Computed values

According to HSEsol, TiB (Pnma) has a cell length a of 6.038 Å, a b lattice parameter of 3.019 Å and a unit-cell parameter c of 4.510 Å. When it is measured, a = 6.12, b = 3.06, c = 4.56 Å (diffraction, on the paper's own axes). At the MS2 level, rock-salt sodium fluoride (Fm-3m, No. 225) shows a cell length a of 4.603 Å. Experiment gives it a = 4.62 Å (298 K, x-ray diffraction).